First-principles data

We ran PET-MAD-S 1.6 (machine-learned potential) on ZrVW (Imma, orthorhombic) (uniaxially strained by +1.2% along [001]) and found that its mean atomic volume is 17.7 Å³ per atom.
When Nb2Pt2S6TeSe (Cm) is calculated with GGA-PBEsol, the mean atomic volume is 19.6 Å³ per atom.
We ran r2SCAN meta-GGA on Cu5SnPb (P4/mmm, tetragonal) and found that its mean atomic volume is 16.1 Å³ per atom.
We ran PET-MAD-S 1.6 (machine-learned potential) on Ti2Zr2CN3 (R-3m, rhombohedral) and found that its mean atomic volume is 11.1 Å³ per atom.
We ran r²SCAN+rVV10 on Rh2Cu2Zn (R-3m, rhombohedral) and found that its mean atomic volume is 12.8 Å³ per atom.
We ran GGA-PBEsol on CuAl2PTe2 (I-4m2, tetragonal) and found that its mean atomic volume is 24.6 Å³ per atom.
When CdSc2Zr (P4/mmm, tetragonal) (+1.5% isotropic strain within the (001) plane) is calculated with N12, the mean atomic volume is 22.5 Å³ per atom.
We ran r2SCAN meta-GGA on KCdCrBr6 (P312, trigonal) (+0.5% isotropic strain within the (0001) plane) and found that its mean atomic volume is 32.8 Å³ per atom.
We ran rev-vdW-DF2 on lithium gallium diselenide (Ibam, orthorhombic) and found that its mean atomic volume is 22.2 Å³ per atom. When LiGaSe2 (Pna21) is measured, the volume is 22.98 Å³/atom (diffraction).
When Nb2MoReSe8 (P3m1, trigonal) (-2% isotropic strain within the (0001) plane) is calculated with SCAN+rVV10, the mean atomic volume is 20.7 Å³ per atom.
We ran GGA-PBEsol on HfZrTa4Mo2C6 (Pm, monoclinic) (-1.5% isotropic strain within the (010) plane) and found that its mean atomic volume is 12.0 Å³ per atom.
When MoWIr4Si2 (P4/mmm, tetragonal) is calculated with r2SCAN meta-GGA, the mean atomic volume is 13.9 Å³ per atom.
When M-type LuTaO4 (C2/c) (+2% biaxial strain in the (100) plane) is calculated with PET-OMat-S (machine-learned potential), the mean atomic volume is 12.3 Å³ per atom. Experiment gives unstrained LuTaO4 (P2/c) a volume of 11.92 Å³/atom (diffraction).
We ran HSE06 hybrid DFT on CrAu2 (I4/mmm, tetragonal) and found that its mean atomic volume is 17.3 Å³ per atom.
When La2Zn5Ga3 (P-4m2, tetragonal) is calculated with r2SCAN meta-GGA, the mean atomic volume is 19.5 Å³ per atom.
When Sr2ZnGeN (P21/m, monoclinic) is calculated with GGA-PBEsol, the mean atomic volume is 22.6 Å³ per atom.